cubic Ca6GeO8 (Fm-3m), neutral interstitial Li, supercell size: 30 atoms, reference: pure elements by hybrid DFT (HSE06) → formation energy 0.10 eV
rocksalt hafnium monocarbide by DFT (LDA) → density of states within about 0.4 eV of the Fermi level 0.144 states/eV per atom
SrPt2GaGe (P4/nmm), neutral Ga interstitial, 30-atom cell, from the pure elements by PET-OMat-S (machine-learned potential) → formation energy 1.40 eV
tetragonal MnGaGe (P4/nmm), Sn on the Ge site, 1/8 substitution by BEEF-vdW (remark: doubtful: it includes the strain energy of another functional's geometry) → substitution energy 0.54 eV
trigonal IrGe4 (P3_121), In on the Ge site (site 2 of 3), 1/24 substitution by optB88-vdW → density of states within about 0.4 eV of the Fermi level 0.264 states/eV per atom
trigonal SnGe4Si7 (P3m1), neutral Si monovacancy (site 2 of 7), supercell size: 36 atoms, reference: pure elements by PET-OMat-S (machine-learned potential) → formation energy 0.51 eV
cubic Ni4CuSe8(001) (F-43m), 9.9 Å slab by DFT (LDA) → work function 5.32 eV
monoclinic ordered Sn0.5Ge0.5Se (P2_1/c), neutral interstitial O, supercell size: 32 atoms, reference: pure elements by SevenNet-0 (machine-learned potential) (remark: doubtful: it includes the strain energy of another functional's geometry) → formation energy -0.99 eV
tetragonal In4AlP3Sb2(100) (I-4m2), 4.3 Å slab by BEEF-vdW → electron affinity 4.00 eV
SrAu5Zn, (100) slab, about 11 Å thick, with platinum in place of the outermost gold by MS-B86bl → work function 4.62 eV
trigonal Nb2W2SeTe7 (P3m1), Bi on the Te site (site 6 of 7), 1/21 substitution by r2SCAN+rVV10 → lattice constant a 3.576 Å, lattice constant c 28.16 Å, mean distance from the doped site to its 3 nearest neighbours 3.008 Å, change in volume per atom 0.179 %
wolframite-type magnesium molybdate, Fe on the Mo site, 1/4 substitution by DFT (r2SCAN) (remark: doubtful) → substitution energy 6.43 eV
monoclinic Hf3TiSe6Te2 (P2/m), I on the Se site (next to 3 Hf), 1/24 substitution by HSE06+D3(BJ) → substitution energy 0.31 eV
monoclinic BaPtAuBiSb (P2_1/m) by MACE-MPA-0 (machine-learned potential) → formation energy -0.69 eV/atom
A15 niobium-germanium, Rh on the Ge site, 12.5% Rh substitution by hybrid DFT (HSE06) → density of states within about 0.4 eV of the Fermi level 0.751 states/eV per atom
Ni3InAl2, (110) film, about 8 Å thick (on the ordered crystal's own axes), with Ga for the outermost Al by DFT (PBEsol) → work function 4.69 eV
orthorhombic Fe3Al2B2 (Cmmm) by DFT (r2SCAN) → bulk modulus 172 GPa
orthorhombic Pt2B(010) (Pnnm), 11.2 Å slab by DFT (PBEsol) → surface energy 2.30 J/m2
Ni6Zn8Ga (R-3), (10-11) surface, 11.1 Å film by DFT (r2SCAN) → mean distance to the nearest neighbour 2.381 Å, distance between the film's outermost nuclei 9.753 Å, shortest distance between two atoms 2.299 Å
tetragonal zinc telluride(100) (P4_2/mnm), 11.1 Å slab by DFT (PBEsol) → electron affinity 3.58 eV; vs experimental value: ZnTe (F-43m): electron affinity 3.53 eV
tetragonal V5Mo4Rh(101) (P4/mmm), 11.9 Å slab by DFT (PBEsol) → calculated band gap 0.00 eV
rhombohedral Zr3TaSe8 (R-3m) by r2SCAN+rVV10 → volume 25.2 Å³/atom
tetragonal Ba2MgS2I2(100) (I4/mmm), 12.4 Å slab by HISS → ionization energy 5.29 eV
trigonal Mg2CdHgTe4(11-20) (P3m1), 4.6 Å slab by SOGGA (remark: doubtful: it includes the strain energy of another functional's geometry) → surface energy 0.25 J/m2
trigonal plutonium(III) oxysulfide(10-11) (P-3m1), 8.8 Å slab by DFT (r2SCAN) (remark: doubtful: the cell isn't fully relaxed) → largest spin moment on one atom 5.097 μB
YSc2N3 (Cmcm) by r2SCAN+SOC → calculated widest gap near the Fermi level 0.906 eV, calculated gap between filled and empty levels 0.906 eV
Y5CS5 (C2/m) by r2SCAN-L (remark: doubtful: it includes the strain energy of another functional's geometry) → formation energy -2.04 eV/atom
NbCu2 (P6/mmm), (11-20) surface, 4.2 Å film by r2SCAN+SOC → surface energy 2.18 J/m2
monoclinic Ga2AlInAs2Sb2 (C2/m) by hybrid DFT (HSE06) → calculated band gap 0.00 eV
orthorhombic ZnVO3 (Cmcm) by hybrid DFT (HSE06) → net magnetic moment 0.20 μB/atom
trigonal TiMo2Se2Te4 (P3m1) by DFT (LDA) → calculated gap between filled and empty levels 0.000 eV
monoclinic ordered In0.4Al0.6P (C2), Ge on the In site, 1/6 substitution by hybrid DFT (HSE06) → calculated widest gap near the Fermi level 1.783 eV, calculated gap between filled and empty levels 0.356 eV, net spin moment of the cell 1 μB, largest spin moment on one atom 0.143 μB